{"compound": "Hf2Zr3C5", "space_group": "R-3m", "system": "+1% biaxial strain in the (10-10) plane, other dimensions held", "method": "PBE", "average nearest-neighbor distance [Å]": 2.347, "shortest Hf nearest-neighbour distance [Å]": 2.336, "maximum distance from Hf to its first-shell neighbors [Å]": 2.353}
{"compound": "PTO", "space_group": "Amm2", "system": "+1% (001) biaxial strain", "measured": "unstrained PbTiO3 (P4mm): volume = 12.67 Å³/atom (158 K, diffraction)", "method": "PBE", "average volume per atom [Å³/atom]": 13.2}
{"compound": "BiTiSc2O6", "space_group": "R3", "method": "SevenNet-0 (machine-learned potential)", "GH [GPa]": 46.29, "Hill-averaged Young's modulus [GPa]": 124.2, "single-crystal elastic constant C11 [GPa]": 216.6, "single-crystal elastic constant C12 [GPa]": 120.8, "single-crystal elastic constant C13 [GPa]": 96.04, "single-crystal elastic constant C33 [GPa]": 151.9}
{"compound": "PtGeNi2Si4", "space_group": "Pm", "system": "in the PtPdNi2Si4 lattice", "method": "LDA", "computed band gap Eg [eV]": 0.00}
{"compound": "RhCoAl2", "space_group": "C2/m", "method": "PBEsol", "remark": "not the ground state", "average volume per atom [Å³/atom]": 12.9}
{"compound": "Cd2Sc", "space_group": "Fd-3m", "system": "in the ScAl2 lattice", "method": "LDA", "mean density of states in a window of roughly ±0.2 eV centred on EF [states/eV per atom]": 1.104}
{"compound": "TiSi2C3", "space_group": "P3m1", "system": "[0001] axis strained uniaxially by +1%", "method": "PBE", "computed Eg (direct) [eV]": 1.168}
{"compound": "PtNi", "space_group": "I4_1/amd", "method": "PBE", "average volume per atom [Å³/atom]": 13.4}
{"compound": "Al2NP", "space_group": "R3m", "system": "on the lattice of Ga2NP", "method": "PBE", "average nearest-neighbor distance [Å]": 2.070, "Al-site bond distance averaged over the first neighbor shell [Å]": 2.140}
{"compound": "SnGe", "space_group": "F-43m", "method": "LAK", "mean density of states in a window of roughly ±0.2 eV centred on EF [states/eV per atom]": 0.009}
{"compound": "silica", "space_group": "P3_121", "system": "+2.4% (0001) biaxial strain", "measured": "unstrained SiO2 (quartz, P3121): refractive index = 1.544 (optical frequencies), size of the birefringence = 0.009 (amethyst quartz); unstrained SiO2 (α-quartz, P3121): electronic permittivity = 2.4", "method": "LDA", "wavenumber of the lowest-lying optical phonon at the Brillouin zone centre (negative if imaginary) [cm⁻¹]": 116.4, "mean high-frequency relative permittivity": 2.469, "directionally averaged long-wavelength refractive index": 1.571, "ne − no": 0.002}
{"compound": "TiSi7C8", "space_group": "P3m1", "method": "GLLB-SC", "CBM effective mass [m_0]": 1.33}